In the lab, Al (Fm-3m) shows a C44 of 28.4 GPa (fcc, single crystal, 298 K). According to GGA-PBEsol, Al in Fm-3m has an elastic constant C44 of 39.91 GPa. At the GGA-PBEsol level, Au2GePSb in Amm2 shows a density of states within about 0.2 eV of the Fermi level of 0.384 states/eV per atom. At the GGA-PBEsol level, CaC2 in P-1 (started as P-1 (form 1)) shows a theoretical band gap of 1.30 eV. According to LDA, In3B5N8 in P3m1 has a density of states within about 0.4 eV of the Fermi level of 0.252 states/eV per atom. At the GGA-PBE level, ordered Ba0.5Sr0.5TiO3 in P4/mmm (uniaxial strain ε = -1% along [001]) shows an energy relative to the unstrained cell of 0.986 meV/atom and a uniaxial stress, positive in tension of -2.568 GPa. According to PET-MAD-S 1.6 (machine-learned potential), ordered SnS0.2Se0.4Te0.4 in Imm2 has a volume of 29.5 Å³/atom. In the lab, CuGaO2 (phase not stated) shows an optical gap of 3.6 eV (direct absorption edge, at F and L points). At the HSEsol level, 2H-copper gallium oxide shows a theoretical band gap of 2.39 eV. According to r²SCAN, CaPt2P2 in I4/mmm has a formation energy of -0.83 eV/atom. At the GGA-PBEsol level, L12 Ni3Pt (with the lattice vectors of PtCu3) (remark: doubtful) shows a density of states within about 0.2 eV of the Fermi level of 1.757 states/eV per atom and a mean Fermi velocity of 2.238 10⁵ m/s. When NiO (R-3m) is measured, the ordered moment is 2 μB (rhombohedral, for Ni, neutron diffraction). At the optB88-vdW+U level, nickel(II) oxide (NiO) in R-3m shows a largest spin moment on one atom of 1.694 μB. At the MACE-MPA-0 (machine-learned potential) level, InSc5N6 in P-3m1 (remark: without LO-TO splitting) shows a highest zone-center phonon of 616 cm-1. Experimentally, Ga2O3 (R-3c) has a smallest direct gap of 5.32 eV (corundum). At the GGA-PBE level, α-Ga2O3 in R-3c shows a theoretical smallest direct gap of 2.575 eV. In experiments on unstrained Fe0.5Ni0.5 (alloy, Fm-3m), the ordered moment is 2.6 μB (for Fe, neutron diffraction and magnetometry). According to r²SCAN, NiFe in R-3m (+0.5% biaxial strain in the (0001) plane) has a density of states within about 0.2 eV of the Fermi level of 0.851 states/eV per atom, a mean Fermi velocity of 3.785 10⁵ m/s, a spin polarisation near the Fermi level of -69.07 % and a largest spin moment on one atom of 2.834 μB. Experimentally, unstrained AlAs (zincblende, F-43m) has a band gap of 2.23 eV (0 K). According to PBE0, wurtzite aluminum arsenide (+3% (0001) biaxial strain) has a theoretical band gap of 2.54 eV. According to GGA-PBE, half-Heusler yttrium palladium bismuthide has a shear modulus (Hill average) of 36.80 GPa, a Young's modulus (Hill average) of 95.50 GPa, an elastic constant C11 of 124.4 GPa, an elastic constant C12 of 55.66 GPa, an elastic constant C44 of 38.52 GPa and a Poisson's ratio (Hill average) of 0.297. According to r²SCAN, a freestanding sheet of antimony triiodide (SbI3) has a theoretical smallest direct gap of 2.560 eV. When unstrained La (Fm-3m) is measured, the band gap is 0 eV (a metal, no gap). At the r²SCAN+D3(BJ) level, hcp lanthanum (uniaxial strain ε = +1.2% along [11-20]) shows a theoretical band gap of 0.00 eV. At the rev-vdW-DF2 level, Ga3Li in Pm-3m shows a bulk modulus of 47 GPa. According to GGA-PBE, SnAgCa2 in Amm2 (uniaxial strain ε = -0.8% along [001]) has a density of states within about 0.2 eV of the Fermi level of 0.497 states/eV per atom. At the PET-MAD-S 1.6 (machine-learned potential) level, Cd2SnTe3 in I4/mmm shows an elastic constant C44 of 19.58 GPa. According to PET-OMAD-S (machine-learned potential), Hg3La in Pm-3m has a bulk modulus of 48 GPa. At the r²SCAN+rVV10 level, ReMoO6 in P4/mmm (remark: doubtful: the cells may differ in a second way, such as a distortion that only some of them made, so their differences needn't come from the stated change) shows an energy relative to the P4212 order of 2.789 meV/atom. At the PET-OMAD-S (machine-learned potential) level, Ba2CaReS6 in I4/m shows a formation energy of -1.29 eV/atom. At the GGA-PBE level, ordered GaP0.5As0.5 in R3m (with the lattice vectors of In2PAs) shows a bulk modulus of 17 GPa.